HSE06 predicts that NbTaP2O10 (Amm2) has a lowest q = 0 optical phonon frequency ν_opt (minus sign if imaginary) of 47.76 cm⁻¹. GGA-PBEsol gives Au4GeBi2S (I4/mmm) an average DOS within approximately ±0.2 eV of the Fermi level of 0.393 states/eV per atom. HSE06 gives Pb2Zr2CGe3 (Pmm2) a V/N of 26.1 A^3/atom. r²SCAN predicts that Ca4SrBaP4 (C2/m) (remark: doubtful) has a m_e* of 0.66 m₀. r²SCAN predicts that PbIr (P63/mmc) has an a-axis lattice constant of 4.141 Å, a lattice parameter c of 5.661 Å, a ρ of 15.78 g/cm³, a mean nearest-neighbour (NN) spacing of 2.778 Å and a Pb–neighbour distance averaged over the 6 closest atoms of 2.778 Å. In the lab, it shows a = 3.993, c = 5.566 Å (diffraction). PET-OMat-S (machine-learned potential) gives CuNiSc (Cmcm) a lowest q = 0 optical phonon frequency ν_opt (minus sign if imaginary) of 105.0 cm⁻¹. HSE06 gives stannite Cu2HgGeS4 (I-42m) (-1.5% uniaxial strain along [110]) a calculated energy band gap of 1.23 eV. As measured, unstrained Cu2HgGeS4 (high-temperature orthorhombic, Pmn21) has a band gap of 1.6 eV. GGA-PBEsol predicts that Al4InPAs4 (R3m) (-0.75% uniaxial strain along [0001]) has a V/N of 23.2 A^3/atom.